DFT results

Formula	Space group	System	lab value	Functional	Remark	Cell volume per atom [Å³/atom]
rhombohedral CdGaSbTe	R3m	-	-	LDA	-	30.2
cubic AgCaCuIn	F-43m	-	-	PBEsol	-	19.4
hexagonal Ni6Si4Ta	P-6m2	-	-	HSE06	-	11.6
tetragonal CdGaLiZn2	I-4m2	-	-	r2SCAN+SOC	-	19.4
tetragonal SiZr3	I4/mmm	-	-	N12	-	19.6
rhombohedral SbSc2Sn	R-3m	-	-	SevenNet-0 (machine-learned potential)	doubtful: it relaxed to a cell whose proportions differ from the given one's by over 8%	25.2
trigonal CdNa2STe	P3m1	-	-	HSE06	-	26.6
Nb2W2CN	I-4m2	-	-	r2SCAN	-	12.8
monoclinic ScSe2Y	Cm	-	-	HSE06	-	22.0
tetragonal NbPt	P4/mmm	-	-	r2SCAN-L	-	16.4
tetragonal IrSn2	I4/mcm	-	IrSn2 (Fm-3m): volume 21.22 Å³/atom (diffraction)	MACE-MPA-0 (machine-learned potential)	-	20.2
La3Ga2	I4/mmm	-	-	r2SCAN	-	28.4
triclinic AuI7PbSn	P1	-	-	PBEsol	-	37.3
tetragonal Al2GaZr	I4/mmm	at 10 GPa	-	MACE-MPA-0 (machine-learned potential)	-	15.8
SrSi2	P63/mmc	-	SrSi2 (P4332): volume 23.26 Å³/atom (diffraction)	PET-OMat-S (machine-learned potential)	-	23.5
tetragonal RhSnSr	P4/nmm	uniaxial [110] strain of +1%	-	HSE06	-	25.9
rutile O2Sn	-	(100) in-plane biaxial strain of -3.6%	unstrained O2Sn (P42/mnm): volume 11.91 Å³/atom (diffraction)	HSE06	-	11.7
trigonal AgAu2SrZn2	P-3m1	-	-	r2SCAN	-	20.7
tetragonal Mg2ScZn	P4mm	-	-	PET-OMat-S (machine-learned potential)	-	20.7
rhombohedral AsS2Tl	R3m	-	AsS2Tl (P21/c): volume 25.76 Å³/atom (diffraction)	PBEsol	-	22.1
Ba3SrTa2O9	P63/m	-	volume 16.35 Å³/atom (diffraction)	PBEsol	-	16.2
cubic Hf3P4	I-43d	-	-	PBEsol	-	16.6
Ni3Sn	P63/mmc	-	volume 12.89 Å³/atom (diffraction)	optPBE-vdW	-	13.2
orthorhombic AlGaRu	Cmcm	-	-	HSEsol	-	13.5